First-principles data

Calculations on ScYSi2O7 (C2/m, #12) (C2 order with 67% unlike pairs) with SevenNet-0 (machine-learned potential) yield a modulus of rigidity (Hill average) of 57.15 GPa, a VRH-averaged elastic modulus E of 150.8 GPa, a largest normal-mode wavenumber at the simulation cell's Brillouin-zone center of 1055 cm⁻¹, a relative energy vs. the C2 ordering with 100% heteroatomic pairs of 2.364 meV/atom, a ν (Hill average) of 0.319 and an aggregate compressional wave velocity VP of 7.698 km s⁻¹. With GFN1-xTB (tight binding), we obtain for GaB5N5As (P3m1, #156) a min. optical phonon freq. at Γ (imag. as negative) of -74.79 cm⁻¹. With PET-MAD-S 1.6 (machine-learned potential), we obtain for CdAg4Sb2 (R-3m) an average volume per atom of 21.8 Å3/atom. With PBE, we obtain for lithium niobate-type ZnGeO3 (-1% biaxial strain in the (0001) plane) a calculated direct band gap of 1.757 eV. With r²SCAN, we obtain for Al4Ni3Co (Im-3m, #229) (+1% biaxial strain in the (001) plane) a net magnetic moment μ of 0.19 μB per atom. With LDA, we obtain for Pb4SSe2Te (R3m) (-1% biaxial strain in the (0001) plane) (remark: doubtful: the gap is so narrow that the bands may be inverted) an average electron effective mass of 0.12 m₀. Calculations on ferberite (WFeO4) (spins ferromagnetic) with PBEsol yield a net magnetic moment μ of 0.67 μB per atom. Calculations on Ga4P2AsSb (Amm2, #38) with GFN1-xTB (tight binding) yield a bulk modulus B0 of 63 GPa. With PBE, we obtain for α-MnTe (P63/mmc) (+2.4% biaxial strain in the (0001) plane) a net magnetic moment μ of 0.00 μB per atom. Calculations on Ga2ZnRuSc4 (R-3m, #166) (-2.25% uniaxial strain along [0001], other dimensions held) with PBE yield a near-Fermi-level density of states (DOS, window half-width ≈ 0.2 eV) of 0.476 states/eV per atom. With PBEsol, we obtain for Mg3Sb2 (P-3m1, #164) (-3% biaxial strain in the (10-10) plane) an average volume per atom of 25.0 Å3/atom. As measured, unstrained Mg3Sb2 (P-3m1) has a volume of 26.18 Å³/atom (diffraction). With WC, we obtain for Sn3Ba (Pm-3m, #221) an average volume per atom of 29.2 Å3/atom. Experimentally, Sn3Ba (P63/mmc) has a volume of 30.93 Å³/atom (120 K, diffraction). Calculations on Pt7TaSi8 (Pm, #6) with r²SCAN yield a volumetric mass density of 12.05 g cm⁻³, an average distance from each atom to its closest neighbor of 2.438 Å, an a-axis length of 8.257 Å, a unit cell dimension b of 3.573 Å, a c of 8.307 Å and a cell angle beta (conventional cell) of 95.17 °. Calculations on antiperovskite Ca3NBi with LDA yield a bulk modulus B0 of 65 GPa. Calculations on Pb2HgSn2Te5 (P4mm) with LDA yield a near-Fermi-level density of states (DOS, window half-width ≈ 0.2 eV) of 0.314 states/eV per atom. With PBE, we obtain for PbBaF2Cl2 (R-3m, #166) a calculated band gap of 3.57 eV. With PBEsol, we obtain for ordered Ge0.5Si0.5O2 (I4_1md, #109) (+1% uniaxial strain along [110], other dimensions held) an average distance from each atom to its closest neighbor of 1.792 Å, a shortest Si–X distance (X in the first shell) of 1.769 Å and a distance from silicon to the furthest atom in its first coordination sphere of 1.874 Å. Calculations on Al3B5N8 (Imm2, #44) with rev-vdW-DF2 yield a ΔEf of -0.91 eV/atom. Calculations on ZrSrO3 (Imma, #74) (-2.4% biaxial strain in the (001) plane) with PBE yield a calculated direct band gap of 3.609 eV. With HSE06@PBE, we obtain for TaSbO5 (Pm, #6) (+1.6% biaxial strain in the (100) plane, other dimensions held) a calculated band gap of 2.83 eV. With PBE, we obtain for NbTiO4 (I-4m2, #119) an a-axis length of 3.925 Å, a c of 9.790 Å, a volumetric mass density of 4.509 g cm⁻³, an average distance from each atom to its closest neighbor of 2.006 Å, a shortest O–X distance (X in the first shell) of 2.004 Å and a distance from oxygen to the furthest atom in its first coordination sphere of 2.041 Å. With LDA, we obtain for stage-2 LiC12 (+2.4% uniaxial strain along [1-100]) (remark: doubtful: it includes the strain energy of another functional's geometry) an E_strain of 22.78 meV/atom. With SevenNet-0+D3(BJ) (machine-learned potential), we obtain for Bi2Sb2S3Te3 (R3m) (+1% biaxial strain in the (001) plane) an average volume per atom of 28.5 Å3/atom. Calculations on BiCuPI (R3m, #160) with PBEsol yield a ΔEf of -0.10 eV/atom.